Simulation summary

| Crystal | Space group | System | experiment | Functional | Result |
|---|---|---|---|---|---|
| In2AsSb | Cm | - | InAs0.50Sb0.50 (alloy, zinc blende, F-43m): band gap 0.11 eV (film, 5 K, magneto-infrared transmission) | mBEEF | calculated VBM–CBM gap 0.00 eV |
| Ga4BPAs4 | Imm2 | -1% biaxial strain in the (100) plane | - | PBE0 | calculated minimum direct band gap 1.638 eV |
| Ba3FeSn2O9 | P-3m1 | +1.6% uniaxial strain along [11-20] | - | PBEsol | calculated VBM–CBM gap 0.00 eV |
| C4H4FN3O | P2_1/c | - | volume 9.46 Å³/atom (150 K, diffraction) | r²SCAN+D3(BJ) | atomic volume 9.2 Å3/atom |
| intermetallic HfRh2Cu | P4/mmm | - | - | PET-MAD-S 1.6 (machine-learned potential) | Voigt–Reuss–Hill shear modulus 94.63 GPa; Young's modulus (Voigt–Reuss–Hill average) 246.6 GPa; elastic tensor component C11 297.3 GPa; elastic tensor component C12 153.6 GPa; elastic tensor component C13 167.3 GPa; elastic tensor component C33 308.2 GPa |
| intermetallic Ag3Ga | Pm-3m | - | - | PET-OMAD-S (machine-learned potential) | Voigt–Reuss–Hill shear modulus 22.09 GPa; Young's modulus (Voigt–Reuss–Hill average) 61.71 GPa; elastic tensor component C11 116.8 GPa; elastic tensor component C12 90.76 GPa; elastic tensor component C44 31.50 GPa; Voigt-Reuss-Hill Poisson ratio ν_VRH 0.397 |
| calcium osmium fluoride CaOsF6 | R-3m | - | - | PBEsol | calculated density 5.731 g/cm3; average distance from each atom to its closest neighbor 2.017 angstrom; length of lattice vector a 7.017 angstrom; lattice constant c 7.019 angstrom; average Ca-site bond length (12 nearest neighbors) 2.639 angstrom |
| Cd2HgSSe2 | P-3m1 | - | - | r²SCAN+rVV10 | density of states N(E) averaged over approximately EF ± 0.2 eV 0.307 states/eV per atom |